Simulation summary

PbSiCSn in Pmm2 was studied in PBE, where its density of states within about 0.2 eV of the Fermi level equals 0.259 states/eV per atom and its mean Fermi velocity equals 8.672 10⁵ m/s.

Within PBE, CaMg4La in F-43m is found to have a density of states within about 0.2 eV of the Fermi level of 0.653 states/eV per atom.

famatinite-type Cu3AsSe4 ((001)-plane biaxial strain: -1%) was studied in LDA, where its density of states within about 0.2 eV of the Fermi level equals 0.304 states/eV per atom, its energy relative to the unstrained cell equals 1.030 meV/atom and its mean in-plane stress, positive in tension equals -0.782 GPa.

InBNSb in P3m1 was studied in r²SCAN+rVV10, where its density of states within about 0.2 eV of the Fermi level equals 0.268 states/eV per atom.

HfSi3C2Ge2 in P3m1 was studied in LDA, where its density of states within about 0.2 eV of the Fermi level equals 0.341 states/eV per atom.

Within PBE, NiAs-type MoN in P63/mmc (under biaxial strain of +2.25% in the (0001) plane, other dimensions fixed) is found to have a density of states within about 0.2 eV of the Fermi level of 0.512 states/eV per atom, a mean Fermi velocity of 6.487 10⁵ m/s, an energy relative to the unstrained cell of 23.22 meV/atom and a mean in-plane stress, positive in tension of 15.51 GPa.

Within r²SCAN, Ru2PbSrO6 in I-42m is found to have a density of states within about 0.2 eV of the Fermi level of 0.291 states/eV per atom, a spin polarisation near the Fermi level of -73.33 % and a largest spin moment on one atom of 1.454 μB.

CdSiN2 in P-6m2 was studied in r²SCAN, where its density of states within about 0.2 eV of the Fermi level equals 0.390 states/eV per atom and its mean Fermi velocity equals 3.976 10⁵ m/s.

Co3Cu in P4/mmm was studied in SCAN, where its density of states within about 0.2 eV of the Fermi level equals 0.643 states/eV per atom, its mean Fermi velocity equals 4.257 10⁵ m/s, its spin polarisation near the Fermi level equals -61.37 % and its largest spin moment on one atom equals 1.819 μB.

Within PBEsol, Ni4YTb in F-43m (under biaxial strain of +2% in the (001) plane, other dimensions fixed) is found to have a density of states within about 0.2 eV of the Fermi level of 1.782 states/eV per atom, a spin polarisation near the Fermi level of -71.26 %, a largest spin moment on one atom of 5.776 μB, an energy relative to the unstrained cell of 10.04 meV/atom and a mean in-plane stress, positive in tension of 5.203 GPa.

NiCoTiSi6 in P3m1 (+2% uniaxial strain parallel to [11-20]) was studied in LDA (VWN), where its density of states within about 0.2 eV of the Fermi level equals 0.274 states/eV per atom.

Within PBEsol, HfZr3N4 in C2/m (+0.8% uniaxial strain along [010]) is found to have a density of states within about 0.2 eV of the Fermi level of 0.309 states/eV per atom, an energy relative to the unstrained cell of 0.844 meV/atom and a uniaxial stress, positive in tension of 2.929 GPa.

InCuSe2 in I41/amd was studied in LDA, where its density of states within about 0.2 eV of the Fermi level equals 0.476 states/eV per atom.

Experiment gives SiC (alpha, P63mc) a shear modulus of 186 GPa (293 K). Experiment gives SiC (hexagonal, P63mc) a Young's modulus of 480 GPa (293 K). rock-salt SiC was studied in PBE, where its density of states within about 0.2 eV of the Fermi level equals 0.158 states/eV per atom, its mean Fermi velocity equals 5.076 10⁵ m/s, its shear modulus (Hill average) equals 195.4 GPa, its Young's modulus (Hill average) equals 462.5 GPa and its energy relative to the P63mc structure equals 741.1 meV/atom.

Ta6CN2 in P312 (under biaxial strain of +1.6% in the (10-10) plane, other dimensions fixed) was studied in PBE, where its density of states within about 0.2 eV of the Fermi level equals 0.320 states/eV per atom, its energy relative to the unstrained cell equals 13.78 meV/atom and its mean in-plane stress, positive in tension equals 9.821 GPa.

As measured, Pd (fcc, Fm-3m) has a shear modulus of 48 GPa (293 K) and a Young's modulus of 124 GPa. dhcp Pd in P63/mmc was studied in r²SCAN, where its density of states within about 0.2 eV of the Fermi level equals 2.126 states/eV per atom, its mean Fermi velocity equals 2.363 10⁵ m/s, its shear modulus (Hill average) equals 25.38 GPa, its Young's modulus (Hill average) equals 72.82 GPa, its elastic constant C11 equals 220.9 GPa and its elastic constant C12 equals 194.8 GPa.

L10 ZnPt ((001)-plane biaxial strain: -1.2%) was studied in PBE, where its density of states within about 0.2 eV of the Fermi level equals 0.240 states/eV per atom, its mean Fermi velocity equals 11.03 10⁵ m/s, its energy relative to the unstrained cell equals 2.047 meV/atom and its mean in-plane stress, positive in tension equals -1.864 GPa.

In experiments on Si (Fd-3m), the shear modulus is 65 GPa (single crystal, approximate) and the Young's modulus is 170 GPa (single crystal, bulk value). simple cubic Si was studied in LDA, where its density of states within about 0.2 eV of the Fermi level equals 0.416 states/eV per atom, its mean Fermi velocity equals 13.55 10⁵ m/s, its shear modulus (Hill average) equals 30.26 GPa, its Young's modulus (Hill average) equals 83.10 GPa, its elastic constant C11 equals 207.6 GPa and its elastic constant C12 equals 59.65 GPa.

Within PBEsol, PbSiAs2 in R3m is found to have a density of states within about 0.2 eV of the Fermi level of 0.453 states/eV per atom.

MoTaHfSi6 in P2 was studied in PBEsol, where its density of states within about 0.2 eV of the Fermi level equals 0.284 states/eV per atom.

Experiment gives GdN (Fm-3m) an ordered moment of 7 μB (film, 79.4 nm, for Gd, SQUID saturation magnetisation). Within PW91, GdN in Fm-3m ((001)-plane biaxial strain: -4.5%) is found to have a density of states within about 0.2 eV of the Fermi level of 0.067 states/eV per atom, a spin polarisation near the Fermi level of 64.35 % and a largest spin moment on one atom of 7.125 μB.

Hg2PCl in P3m1 (keeping the Cd2PCl lattice) was studied in PBE, where its density of states within about 0.2 eV of the Fermi level equals 0.152 states/eV per atom.

B2 MgAu in Pm-3m (at 4 GPa) was studied in LDA, where its density of states within about 0.2 eV of the Fermi level equals 0.264 states/eV per atom and its mean Fermi velocity equals 13.13 10⁵ m/s.

GeSiCSn in Pmm2 was studied in PBE, where its density of states within about 0.2 eV of the Fermi level equals 0.293 states/eV per atom.

Within rev-vdW-DF2, AlIn3N2Sb2 in Cmm2 (pressurized to 2 GPa) is found to have a density of states within about 0.2 eV of the Fermi level of 0.268 states/eV per atom.

Within TPSS, NbMo2S3Se3 in P3m1 (+1.5% biaxial strain in the (0001) plane) is found to have a density of states within about 0.2 eV of the Fermi level of 0.292 states/eV per atom.

TiSeTe in P-6m2 was studied in optB88-vdW, where its density of states within about 0.2 eV of the Fermi level equals 0.520 states/eV per atom.

An atomically thin sheet of FeCdPBr was studied in PBE (remark: not the ground state), where its density of states within about 0.2 eV of the Fermi level equals 0.409 states/eV per atom, its spin polarisation near the Fermi level equals -51.27 % and its largest spin moment on one atom equals 2.648 μB.

Al2Ga2N3Sb in Pm (keeping the Ga2Al2N3As lattice) was studied in rSCAN, where its density of states within about 0.2 eV of the Fermi level equals 0.150 states/eV per atom.

Within r²SCAN, Mo3HfN4 in P2/m (+6.75% [001]/[010] shear strain) is found to have a density of states within about 0.2 eV of the Fermi level of 0.409 states/eV per atom, an energy relative to the unstrained cell of 35.69 meV/atom and a shear stress of 16.19 GPa.

ordered Ta0.4Nb0.6C in P-6m2 (keeping the Ta2Nb3N5 lattice) was studied in PBE, where its density of states within about 0.2 eV of the Fermi level equals 0.714 states/eV per atom.

Within PBE, V2Ni in Fm-3m is found to have a density of states within about 0.2 eV of the Fermi level of 1.790 states/eV per atom.